compound & space group & case & functional & remark & result & expt. \\
\hline
Zn$_{5}$Pd$_{6}$Hf & Cmmm & - & PET-OMat-S (machine-learned potential) & - & volume 15.1 Å³ per atom & - \\
SnPb$_{5}$S$_{5}$Te & P3m1 & substitutional Al on the Sn site, 1 in every 4 substituted & r2SCAN+rVV10 & doubtful: the cells may differ in a second way, such as a distortion that only some of them made, so their differences needn't come from the stated change & lattice constant a 4.052 Å; lattice constant c 23.58 Å & - \\
VCr5Pd2 & P-4m2 & - & rev-vdW-DF2 & - & volume 12.6 Å³ per atom & - \\
titanium digermanide & P6$_{2}$22 & - & hybrid DFT (HSE06) & - & volume 15.6 Å³ per atom & TiGe2 (Fddd): volume 15.97 Å³/atom (diffraction) \\
GaIn$_{2}$As$_{3}$ & Cmc2$_{1}$ & (100) surface plane, thickness t = 12.3 Å & rev-vdW-DF2 & - & electron affinity 4.19 eV & - \\
NbTaC$_{2}$ & P$\bar{6}$m2 & substitutional Si on the C site (next to 3 Nb and 2 Ta), 1 in every 16 substituted & mBEEF & doubtful: it includes the strain energy of another functional's geometry & substitution energy 3.40 eV & - \\
calcium tungsten oxide & C2/c & neutral missing W atom, relative to the pure elements, supercell of 24 atoms & DFT-PBEsol & - & formation energy 12.21 eV & - \\
Zn$_{2}$Au$_{10}$Sr & P$\bar{1}$ & - & DFT (r2SCAN) & - & lattice constant a 5.504 Å; lattice constant b 6.952 Å; lattice constant c 7.457 Å & - \\
Mn$_{3}$Ti$_{3}$Sc$_{2}$P$_{4}$ & Pmm2 & - & r2SCAN+rVV10 & doubtful & net magnetic moment 0.55 μB per atom & - \\
GaSc$_{2}$YO & Cmcm & - & hybrid DFT (HSE06) & - & volume 18.2 Å³ per atom & - \\
Na2CdTiO4 & I-4 & - & MACE-MPA-0 (machine-learned potential) & - & formation energy -2.20 eV per atom & - \\
ZrY$_{2}$As$_{3}$ & I4/mmm & (110) surface plane, thickness t = 11.3 Å & HSEsol & - & density of states within about 0.2 eV of the Fermi level 0.242 states/eV per atom & - \\
VHf$_{2}$NaF$_{11}$ & C2/m & substitutional Br on the F site (site 1 of 5), 1 in every 22 substituted & DFT-PBEsol & - & net spin moment of the cell 6 μB; largest spin moment on one atom 2.345 μB & - \\
InScS$_{3}$ & P2$_{1}$/m & - & r2SCAN+rVV10 & - & volume 24.5 Å³ per atom & - \\
In$_{4}$CuIr & Fmmm & neutral antisite In on the Ir sublattice, supercell of 24 atoms & mBEEF & - & density of states within about 0.4 eV of the Fermi level 0.433 states/eV per atom & - \\
NiIrFeNb & Pmmm & substitutional Li on the Ni site, 1 in every 8 substituted & DFT (r2SCAN) & - & lattice constant a 3.759 Å; lattice constant b 3.787 Å; lattice constant c 3.775 Å; mean distance from the doped site to its 12 nearest neighbours 2.686 Å; change in volume per atom 0.300 % & - \\
OsRb$_{2}$F$_{2}$Cl$_{4}$ & C2/m & neutral missing Rb atom, supercell of 36 atoms & DFT-PBEsol & - & calculated widest gap near the Fermi level 0.236 eV; calculated gap between filled and empty levels 0.000 eV & - \\
Cu6NbWTe8 & P-4m2 & - & DFT (r2SCAN) & - & lattice constant a 8.368 Å; lattice constant c 5.949 Å & - \\
Cu$_{2}$CaSr$_{3}$Sb$_{2}$ & P$\bar{4}$m2 & - & SevenNet-l3i5+D3(BJ) (machine-learned potential) & - & bulk modulus 42 GPa & - \\
tungsten diboride & R$\bar{3}$m & (10$\bar{1}$1) surface plane, thickness t = 12.3 Å & DFT (r2SCAN) & - & density of states within about 0.2 eV of the Fermi level 0.280 states/eV per atom & - \\
Sc4TiIn5 & P4/mmm & - & hybrid DFT (HSE06) & - & density of states within about 0.2 eV of the Fermi level 0.425 states/eV per atom; spin polarisation near the Fermi level 38.52 %; largest spin moment on one atom 1.247 μB & - \\
ZnHg$_{2}$STe$_{2}$ & Cm & neutral antisite Hg on the Te sublattice (site 3 of 4), relative to the pure elements, supercell of 36 atoms & DFT (r2SCAN) & doubtful: it includes the strain energy of another functional's geometry & formation energy 1.21 eV & - \\
Ni$_{2}$Fe$_{3}$ & Pmna & (100) surface plane, thickness t = 6.0 Å & DFT (LDA) & - & density of states within about 0.2 eV of the Fermi level 1.107 states/eV per atom; spin polarisation near the Fermi level -69.80 %; largest spin moment on one atom 2.846 μB & - \\
NiSn$_{2}$F$_{6}$ & P$\bar{3}$ & (10$\bar{1}$0) surface plane, thickness t = 20.3 Å & PBEsol+U & - & net magnetic moment 0.22 μB per atom & - \\
RhLiNaKH$_{6}$ & F$\bar{4}$3m & - & DFT-PBEsol & - & density 2.815 g/cm³; mean distance to the nearest neighbour 1.907 Å; lattice constant a 7.488 Å; mean distance from Na to its 12 nearest neighbours 2.655 Å; mean distance from K to its 12 nearest neighbours 2.655 Å & - \\
Cs2PdH4 & P42/mnm & - & DFT-PBEsol & - & calculated widest gap near the Fermi level 2.985 eV; calculated gap between filled and empty levels 2.985 eV & - \\
IrNb & - & (101)-oriented slab, approx. thickness 9 Å, Ta instead of the outermost Nb & hybrid DFT (HSE06) & - & density of states within about 0.2 eV of the Fermi level 0.634 states/eV per atom & - \\
AuGaS2 & R-3m & (11-20) surface, 7.2 Å film & DFT (r2SCAN) & - & ionization potential 6.25 eV & - \\
HfLaSbO$_{6}$ & P312 & (11$\bar{2}$0) surface plane, thickness t = 5.4 Å & hybrid DFT (HSE06) & - & electron affinity 3.46 eV & - \\
SnTi$_{4}$C$_{2}$Se & P$\bar{6}$m2 & substitutional Hf on the Ti site (site 1 of 2), 1 in every 16 substituted & TASK & - & density of states within about 0.4 eV of the Fermi level 0.399 states/eV per atom & - \\
BiLaRb$_{2}$Se$_{4}$ & P2/m & neutral antisite Bi on the La sublattice, supercell of 32 atoms & DFT (r2SCAN) & - & mean outward shift of the defect site's first shell of neighbours -0.042 Å; largest shift of a host atom 0.043 Å & - \\
Ti$_{2}$HfN$_{2}$ & Immm & (010) surface plane, thickness t = 6.1 Å & r2SCAN+SOC & doubtful: it includes the strain energy of another functional's geometry & surface energy 1.95 J/m² & - \\